Calculations on FePt3Pd2 (Pmmm) with WC (remark: doubtful: it includes the strain energy of another functional's geometry) yield an enthalpy of formation of -0.10 eV/atom.

Calculations on monoclinic Sc$_3$Al$_2$InN$_6$ (C2/m) with MACE-MPA-0 (machine-learned potential) yield a volume per atom of 10.9 Å³/atom.

Calculations on monoclinic Na$_2$BiSbO$_4$ (C2) (C2-type order, 67% pairs of dissimilar atoms) with PBEsol+D3(BJ) (remark: doubtful: it relaxed to a cell whose proportions differ from the given one's by over 8%) yield a total energy minus that of the C2 configuration in which 100% of pairs are unlike of 6.738 meV/atom.

With DFT (LDA), we obtain for InGaO3 (Cm) a volume per atom of 11.6 Å³/atom. As measured, InGaO3 (P63/mmc) has a volume of 11.42 Å³/atom (diffraction).